Nb2F5 (Im-3m) was studied in r2SCAN+rVV10, where its largest local moment equals 0.06 Bohr magnetons.

Fe$_{4}$AlGe (C2/m) was studied in r²SCAN, where its largest local moment equals 2.62 Bohr magnetons, its μ_0M_s equals 1.57 T, its modulus of the electron spin polarization P(E$_{F}$) equals 30 % and its E(lowest non-FM order) − E(FM) equals 88 meV per magnetic atom.

Within r2SCAN+U+rVV10, NiWO4 (P21/c) is found to have a largest local moment of 1.69 Bohr magnetons, a μ_0M_s of 0.00 T and an E(lowest non-FM order) − E(FM) of -5 meV per magnetic atom. Measurements on NiWO4 (P2/c) find an ordered moment of 2.25 μB (single crystal, for Ni, single-crystal neutron diffraction).

4Hb-TaS2 (P63/mmc) was studied in r2SCAN+rVV10 (remark: the magnetic order is undecided), where its largest local moment equals 0.26 Bohr magnetons, its μ_0M_s equals 0.00 T and its modulus of the electron spin polarization P(E$_{F}$) equals 0.00 %.

U$_{2}$NiC$_{2}$ (I4/mmm) was studied in r²SCAN, where its largest local moment equals 1.09 Bohr magnetons, its μ_0M_s equals 0.00 T, its modulus of the electron spin polarization P(E$_{F}$) equals 0.00 % and its E(lowest non-FM order) − E(FM) equals -6 meV per magnetic atom.

SrBi$_{16}$Ni$_{7}$O$_{48}$ (C2/m) was studied in r2SCAN+U (remark: the magnetic order is undecided), where its largest local moment equals 1.70 Bohr magnetons, its μ_0M_s equals 0.02 T, its modulus of the electron spin polarization P(E$_{F}$) equals 80 % and its E(lowest non-FM order) − E(FM) equals -9 meV per magnetic atom.

Within r²SCAN, Sr$_{6}$Mn$_{3}$FeO$_{14}$ (Amm2) (remark: the magnetic order is undecided) is found to have a largest local moment of 3.09 Bohr magnetons, a μ_0M_s of 0.28 T, a modulus of the electron spin polarization P(E$_{F}$) of 100 % and an E(lowest non-FM order) − E(FM) of -37 meV per magnetic atom.

Within HSE06+D3, VW17Se36 (P-6m2) is found to have a largest local moment of 0.18 Bohr magnetons and a μ_0M_s of 0.00 T.

Within r²SCAN, Ca$_{16}$VSi$_{7}$O$_{32}$ (P1) (remark: the magnetic order is undecided) is found to have a largest local moment of 0.65 Bohr magnetons, a μ_0M_s of 0.02 T and an E(lowest non-FM order) − E(FM) of 0.0 meV per magnetic atom.

Nb4VO12 (P1) was studied in r2SCAN+U (remark: the magnetic order is undecided), where its largest local moment equals 0.76 Bohr magnetons, its μ_0M_s equals 0.05 T and its E(lowest non-FM order) − E(FM) equals 0.0 meV per magnetic atom.

AgZn$_{18}$W$_{17}$N$_{36}$ (P$\bar{6}$m2) was studied in r²SCAN (remark: the magnetic order is undecided), where its largest local moment equals 0.10 Bohr magnetons and its μ_0M_s equals 0.02 T.

Within r²SCAN, Sc$_{7}$Ni$_{2}$Te$_{2}$ (Imm2) (remark: the magnetic order is undecided) is found to have a largest local moment of 0.09 Bohr magnetons, a μ_0M_s of 0.03 T, a modulus of the electron spin polarization P(E$_{F}$) of 9 % and an E(lowest non-FM order) − E(FM) of 1 meV per magnetic atom.

K$_{3}$AgF$_{6}$ (P2$_{1}$/c) was studied in r²SCAN (remark: the magnetic order is undecided), where its largest local moment equals 0.96 Bohr magnetons, its μ_0M_s equals 0.13 T and its E(lowest non-FM order) − E(FM) equals -1 meV per magnetic atom.

Ca7GaNb8F48 (P-1) was studied in r²SCAN (remark: the magnetic order is undecided), where its largest local moment equals 0.46 Bohr magnetons, its μ_0M_s equals 0.07 T, its modulus of the electron spin polarization P(E$_{F}$) equals 100 % and its E(lowest non-FM order) − E(FM) equals 1 meV per magnetic atom.

Within r2SCAN+rVV10, MnAl31Bi16P16 (C2) (remark: the magnetic order is undecided) is found to have a largest local moment of 3.96 Bohr magnetons, a μ_0M_s of 0.03 T and an E(lowest non-FM order) − E(FM) of 1 meV per magnetic atom.

L10 FePd (P4/mmm) was studied in r²SCAN, where its largest local moment equals 3.27 Bohr magnetons, its μ_0M_s equals 1.49 T, its modulus of the electron spin polarization P(E$_{F}$) equals 59 % and its E(lowest non-FM order) − E(FM) equals 88 meV per magnetic atom. Experiment gives FePd (P4/mmm) an ordered moment of 3.01 μB (for Fe, extrapolated from room temperature to 0 K, by neutron diffraction). Experiment gives FePd (tetragonal, P4/mmm) a saturation magnetisation of 1.39 T.

LuMoO$_{4}$ (C2/c) was studied in r2SCAN+rVV10, where its largest local moment equals 0.46 Bohr magnetons, its μ_0M_s equals 0.00 T and its E(lowest non-FM order) − E(FM) equals -2 meV per magnetic atom.

ErZr$_{2}$Fe$_{9}$ (R$\bar{3}$m) was studied in r²SCAN (remark: 4f moments left out), where its largest local moment equals 2.66 Bohr magnetons, its μ_0M_s equals 1.22 T, its modulus of the electron spin polarization P(E$_{F}$) equals 33 % and its E(lowest non-FM order) − E(FM) equals 116 meV per magnetic atom.

Within r²SCAN, MnCo$_{5}$Ga$_{4}$ (R$\bar{3}$m) (remark: the magnetic order is undecided) is found to have a largest local moment of 3.28 Bohr magnetons, a μ_0M_s of 0.00 T, a modulus of the electron spin polarization P(E$_{F}$) of 0.00 % and an E(lowest non-FM order) − E(FM) of -1 meV per magnetic atom.

Within r²SCAN, ScNbGe (I4/mmm) is found to have a largest local moment of 0.18 Bohr magnetons, a μ_0M_s of 0.00 T, a modulus of the electron spin polarization P(E$_{F}$) of 0.00 % and an E(lowest non-FM order) − E(FM) of -4 meV per magnetic atom.

BaIr$_{2}$O$_{6}$ (R3) was studied in r²SCAN, where its largest local moment equals 0.47 Bohr magnetons, its μ_0M_s equals 0.00 T, its modulus of the electron spin polarization P(E$_{F}$) equals 0.00 % and its E(lowest non-FM order) − E(FM) equals -19 meV per magnetic atom.

Na$_{2}$Ni$_{3}$O$_{5}$ (P$\bar{1}$) was studied in r2SCAN+U+rVV10, where its largest local moment equals 1.67 Bohr magnetons, its μ_0M_s equals 0.00 T and its E(lowest non-FM order) − E(FM) equals -44 meV per magnetic atom.

Mn$_{3}$Fe$_{9}$Rh (P1) was studied in r²SCAN, where its largest local moment equals 3.34 Bohr magnetons, its μ_0M_s equals 2.05 T and its modulus of the electron spin polarization P(E$_{F}$) equals 29 %.

Within r2SCAN0, Y$_{7}$WSi$_{8}$O$_{28}$ (P1) (remark: the magnetic order is undecided) is found to have a largest local moment of 1.53 Bohr magnetons and a μ_0M_s of 0.06 T.